Calculated properties

GGA-PBEsol gives BiFeO₃ (BFO) [#161] (under 5 GPa) a polycrystalline transverse sound velocity of 2.236 km/s and a Debye temperature from elastic constants of 330.8 K. GGA-PBE gives MgRuP₂ [#160] (under 4 GPa) a unit-cell parameter a of 3.769 Å, a unit-cell edge length c of 19.43 Å, a volumetric mass density of 3.905 g/cm^3, a mean nearest-neighbour distance of 2.296 Å, a minimum distance from P to its nearest neighbors of 2.228 Å and a first-shell P bond distance (max.) of 2.496 Å. GGA-PBE gives Mg4CBr4 [I4/mmm] (at 6 GPa) a cell volume per atom of 18.4 Å³/atom. LDA gives HfS₂ (hafnium disulphide) [#186] a calculated band gap of 0.76 eV. In the lab, HfS2 (P-3m1) shows a band gap of 1.96 eV (indirect). GGA-PBE predicts that delta-titanium mononitride ((110) plane strained biaxially by +3%) has a cell volume per atom of 10.0 Å³/atom. Experimentally, unstrained TiN (Fm-3m) has a volume of 9.51 Å³/atom (diffraction). r²SCAN gives HfTi₆N₇ [#139] (ε_biax = +2% in the (001) plane, all other strains zero) an electronic density of states near the Fermi level (within about 0.4 eV) of 0.433 states/eV per atom, an E_strain of 16.32 meV per atom and an avg. in-plane stress (+ = tension) of 12.86 GPa. GGA-PBEsol gives ScInN2 [P4/mmm] a calculated direct band gap of 0.876 eV. GGA-PBEsol gives K₄ZnP₂ [#166] ((0001) plane strained biaxially by +0.5%) an E_strain of 0.212 meV per atom and an avg. in-plane stress (+ = tension) of 0.202 GPa.